| Compound | Space group | Case | Functional | Remark | Result | measured |
|---|---|---|---|---|---|---|
| silver aluminate | No. 33 | biaxially strained by -0.5% in the (001) plane | DFT (r2SCAN) | - | median of the optical transition energies 8.415 eV; strain-induced change in total energy 0.363 meV per atom; average in-plane stress (tensile positive) -0.749 GPa | - |
| CoNi3Hf4 | No. 47 | - | PBEsol+DMFT | - | highest long-lived on-site d-electron moment in the paramagnetic (PM) phase 0.279 Bohr magnetons; largest equal-time local magnetic moment of any d shell 1.451 Bohr magnetons; m*/m_band 1.219 | - |
| orthorhombic lead chloride | - | shear strain of +0.75% between the [010] and [100] directions | DFT (PBEsol) | - | calculated direct band gap 3.836 eV | PbCl2 (Pnma): band gap = 4.86 eV (probably a direct gap, at an unstated temperature, from optical spectra, on microcrystals embedded in NaCl) |
| TiPb4Ba2O8 | No. 139 | - | HLE16 | - | strong-absorption onset (α = 10 μm⁻¹) 2.601 eV; 589 nm reflectivity 21.93 %; n(589 nm) 2.760; extinction coefficient κ (λ = 589 nm) 0.065; n(193 nm) 1.553; extinction coefficient κ (λ = 193 nm) 1.371 | - |
| PdPt3S8 | No. 166 | - | BEEF-vdW | - | heat of formation -0.32 eV atom⁻¹ | - |
| CoIr5Ta2 | No. 38 | biaxially strained by -1% in the (001) plane | PET-OMat-S (machine-learned potential) | - | atomic volume 14.5 Å3/atom | - |
| Ni5Co4FeMn2 | No. 25 | biaxially strained by +3% in the (001) plane | DFT (PBEsol) | doubtful | strain-induced change in total energy 13.39 meV per atom | - |
| Sc3AsS3 | No. 8 | - | DFT (PBEsol) | without LO-TO splitting | highest optical phonon frequency at Γ 400 cm⁻¹ | - |
| ZrAl2BaO6 | No. 121 | - | LAK | doubtful: it includes the strain energy of another functional's geometry | heat of formation -3.19 eV atom⁻¹ | - |
| antimony telluride | No. 42 | - | r2SCANh | - | calculated energy band gap 0.49 eV | Sb2Te3 (R-3m): band gap = 0.28 eV |
| Pb2Bi2O7 | No. 227 | - | DFT (r2SCAN) | - | atomic volume 14.8 Å3/atom | - |
| RhW5Ti6 | No. 71 | - | SevenNet-l3i5 (machine-learned potential) | - | atomic volume 15.8 Å3/atom | - |
| Ga2Co3Ge | No. 65 | AFM, alternating (001) planes | DFT (r2SCAN) | doubtful: it includes the strain energy of another functional's geometry | energy difference ΔE relative to the calculation started from ferromagnetic (FM) order 31.42 meV per Co atom | - |
| Ge2TeS3 | C2 | -1% uniaxial strain along [010] | HSEsol | - | calculated energy band gap 2.50 eV | - |
| Co4Ru2MoNb | No. 65 | - | SevenNet-0 (machine-learned potential) | - | K_0 228 GPa | - |
| silver thioarsenate | No. 31 | shear strain of +2.25% between the [100] and [010] directions | r2SCAN50 | - | calculated direct band gap 4.360 eV | - |